crystal, symmetry, method, result, lab value
NaCuGaF6, P-31c, HSE06 hybrid DFT, largest sphere-integrated Cu moment magnitude 0.83 Bohr magnetons, -
CsCoF4, P-1, HSE06 hybrid DFT, largest sphere-integrated Co moment magnitude 3.11 Bohr magnetons; largest sphere-integrated F moment magnitude 0.19 Bohr magnetons, -
monoclinic La2AgF8, No. 12, HSE06 hybrid DFT, largest sphere-integrated Ag moment magnitude 0.62 Bohr magnetons, -
AgCuSbS4, Imma, HSE06 hybrid DFT, largest sphere-integrated Cu moment magnitude 0.48 Bohr magnetons, -
2H-CuCrO2, -, HSE06 hybrid DFT, largest sphere-integrated Cr moment magnitude 2.47 Bohr magnetons, "CuCrO2 (R-3m): ordered moment 2.8 μB (single crystal, for Cr, 5 K, neutron diffraction)"
rhombohedral Ba3SrIrO6, No. 167, HSE06 hybrid DFT, largest sphere-integrated Ir moment magnitude 0.52 Bohr magnetons, -
monoclinic Rb2LiVCl6, No. 12, HSE06 hybrid DFT, largest sphere-integrated V moment magnitude 1.74 Bohr magnetons, -
triclinic CsKFeBr4, No. 2, HSE06 hybrid DFT, largest sphere-integrated Fe moment magnitude 3.52 Bohr magnetons, -
monoclinic KSrIrO3, No. 12, HSE06 hybrid DFT, largest sphere-integrated Ir moment magnitude 0.91 Bohr magnetons; largest sphere-integrated O moment magnitude 0.23 Bohr magnetons, -
monoclinic TaWTeSe3, No. 6, HSE06 hybrid DFT, largest sphere-integrated W moment magnitude 0.28 Bohr magnetons, -
cubic Hg2Mn2SF6, No. 227, HSE06 hybrid DFT, largest sphere-integrated Mn moment magnitude 4.28 Bohr magnetons, -
rhombohedral MnZr(BO3)2, No. 148, HSE06 hybrid DFT, largest sphere-integrated Mn moment magnitude 4.34 Bohr magnetons, -